First-principles data

Crystal, Symmetry, System, measured, Theory, Remark, Result
HgAg2GeTeS3, Cm, -, -, MACE-MPA-0 (machine-learned potential), -, E_f -0.2 eV/atom
wurtzite ZnO, P63mc, +6.75% shear deformation between [0001] and [1-100], "unstrained ZnO (P63mc): band gap = 3.37 eV (powder, 10 K, photoluminescence)", PBEsol+D3, -, theoretical minimum direct band gap 0.871 eV
PbHg3SeTe3, R3m, -, -, LDA, -, E_f -0.1 eV/atom
PdCo2Pt, P4mm, -, -, PBEsol, -, min. optical phonon freq. at Γ (imag. as negative) 103.9 1/cm
SiGe3, R3m, under biaxial strain of +1.5% in the (0001) plane, -, Tersoff (force field), without LO-TO splitting, highest Γ-point phonon frequency 428 1/cm
chalcopyrite CdGeP2, I-42d, under biaxial strain of +1% in the (001) plane, unstrained CdGeP2 (I-42d): volume = 22.15 Å³/atom (diffraction), SCAN+rVV10, -, volume 22 Å³ per atom
AgPtIn2, P4/mmm, -, -, HISS+SOC, -, theoretical energy band gap 0.0 eV
Sn2PdTi6, P-62m, -, -, MACE-MPA-0 (machine-learned potential), -, min. optical phonon freq. at Γ (imag. as negative) 85.48 1/cm
Nb3Ta, Fm-3m, -, -, SOGGA, without LO-TO splitting, highest Γ-point phonon frequency 216 1/cm
Ga2Sr, P6/mmm, -, -, vdW-DF2, -, volume 29 Å³ per atom
Sr3VPO8, R3m, -, -, HSE06, -, volume 14 Å³ per atom
ZnPt3V2, P4/mmm, -, -, SevenNet-l3i5 (machine-learned potential), -, modulus of rigidity (Hill average) 70.76 GPa; Young's modulus (Voigt–Reuss–Hill average) 190.7 GPa; elastic constant C11 340.8 GPa; elastic constant C12 151.0 GPa; elastic constant C13 165.4 GPa; elastic constant C33 249.6 GPa
NiTa, P4/nmm, under biaxial strain of +0.75% in the (001) plane, -, r2SCAN, -, min. optical phonon freq. at Γ (imag. as negative) 141.0 1/cm
AgZn5, P4/mmm, -, -, MACE-MPA-0 (machine-learned potential), -, E_f 0.0 eV/atom
HgAgCuGeS4, I-4, -, -, PBEsol+D3(BJ), -, volume 20 Å³ per atom
Si3GeS4Se4, P1, -, -, r2SCAN, -, me* 1.00 mₑ
InLiNa2Br2Cl4, P1, "ε_[100] = -1.6%, uniaxial", -, r²SCAN+D3(BJ)-ATM, -, "⟨ε∞⟩ 2.737; n_avg (long-wavelength limit, mean over directions) 1.654"
CdSe, Fm-3m, at p = 0.5 GPa, "CdSe (P63mc) at ambient pressure: Poisson's ratio = 0.37, longitudinal speed of sound = 3.86 km/s (300 K), transverse speed of sound = 1.59 km/s, Debye temperature = 182 K", PBEsol, -, elastic constant C44 25.29 GPa; ν (Hill average) 0.317; vL (polycrystal) 4.012 km/s; transverse elastic wave velocity in the polycrystal 2.075 km/s; Debye characteristic temperature from elastic data 246.0 K
Mo, Fddd, -, -, LAK, -, average DOS within approximately ±0.2 eV of the Fermi level 0.653 states/eV per atom; mean Fermi velocity ⟨vF⟩ 5.183 10⁵ m/s
Sn2AuSb, R-3m, -, -, PBEsol, -, bulk elastic modulus 70 GPa
TaTiRu6, P4/mmm, -, -, PET-OMAD-S (machine-learned potential), -, E_f -0.2 eV/atom
Ni6Rh3Sc2Y, C2/m, -, -, r2SCAN, -, E_f -0.4 eV/atom
ZrRuCuZn, Pmmm, -, -, WC, -, average DOS within approximately ±0.2 eV of the Fermi level 0.709 states/eV per atom; mean Fermi velocity ⟨vF⟩ 3.696 10⁵ m/s
NiTiTa2, P4mm, -, -, MACE-MPA-0 (machine-learned potential), -, min. optical phonon freq. at Γ (imag. as negative) 58.34 1/cm
MgSe, R3m, -, -, r2SCAN, -, volume 26 Å³ per atom
TaK3SeTe3, R3m, -, -, HSE06, -, min. optical phonon freq. at Γ (imag. as negative) 43.75 1/cm
Sn2SrGe2, P-3m1, -, -, SG4, -, volume 27 Å³ per atom
Mn2VNb, Cmmm, -, -, PBEsol+DMFT, -, largest paramagnetic-state d-shell local moment at long times 0.137 μ_B; largest instantaneous d-electron local moment 1.869 μ_B; quasiparticle mass renormalisation 1.260
YScO3, R3c, -, YScO3 (amorphous): static permittivity = 17 (film), r2SCAN, -, static relative permittivity 18
AuCd-type IrMo, -, under biaxial strain of +1% in the (001) plane, "IrMo (Pmma): a = 4.429, b = 2.752, c = 4.804 Å (polycrystal, X-ray powder diffraction, on the paper's own axes)", PBEsol, -, cell parameter a 4.453 Å; cell parameter along the b axis 2.773 Å; lattice parameter c 4.767 Å; density ρ 16.26 g cm⁻³; mean nearest-neighbour distance 2.723 Å; shortest Ir–X distance (X in the first shell) 2.723 Å
AlIrZrMg, F-43m, -, -, r2SCAN, -, me* 1.25 mₑ
In2ScN3, P-3m1, -, -, QSGW, -, theoretical minimum direct band gap 2.409 eV